DFT results

In the lab, CoSi (P213) shows a work function of 4.87 eV (polycrystal). With DFT (PBE), we obtain for the (0 0 1) face of epsilon-CoSi (slab thickness = 8.9 Å) an electron work function of 4.50 eV. Calculations on trigonal TiTa2C3 (P-3m1, No. 164) with DFT (PBEsol) yield a volume per atom of 10.6 Å3/atom. As measured, HfO2 (P21/c) has a volume of 11.53 Å³/atom (diffraction). Calculations on rutile HfO2 with DFT (PBE) yield a volume per atom of 12.5 Å3/atom. With DFT-LDA, we obtain for Zn substituting for Al (site 2 of 3) in Al5P3Sb2 (I-4m2) (20% Zn) a computed maximum bandgap in the neighbourhood of the Fermi energy of 0.267 eV and a computed HOMO-LUMO gap of 0.000 eV.